At the r2SCAN+rVV10 level, HgZnGeSe4 in I-4 shows a calculated energy band gap of 1.48 eV.
According to DFT-HSE06, Sr3Ga2TiO8 in Pm has a calculated energy band gap of 4.49 eV.
At the DFT-HSE06 level, Te3O5F2 in P21 shows a calculated energy band gap of 4.39 eV.
At the evGW0 level, KLiHgS2 in P3m1 shows a calculated energy band gap of 2.23 eV.
At the DFT-HSE06 level, KPbCoO4 in P2/c shows a calculated energy band gap of 2.84 eV.
According to DFT-HSE06, RbCd3V3O11 in P2_1/c has a calculated energy band gap of 4.58 eV.
According to r2SCAN+rVV10, CsIn3Ga2Te8 in C2/m has a calculated energy band gap of 0.47 eV.
At the DFT-HSE06 level, Ba4MoO4(PO4)2 in P-3m1 shows a calculated energy band gap of 5.45 eV.
According to DFT-r2SCAN, Li2PdPt in P63/mmc has a calculated energy band gap of 0.00 eV.
At the GW (G0W0@r2SCAN) level, RaSbO3 in Fm-3m (start: r²SCAN) shows a calculated energy band gap of 1.64 eV.
At the HSE06+D3 level, CdP2 in Pna2_1 shows a calculated energy band gap of 2.11 eV. In experiments on CdP2 (P43212), the band gap is 2.02 eV (single crystal, 293 K).
According to DFT-r2SCAN, PuNi3-type YIr3 has a calculated energy band gap of 0.00 eV. In the lab, YIr3 (R-3m) shows a band gap of 0 eV (a metal, no gap).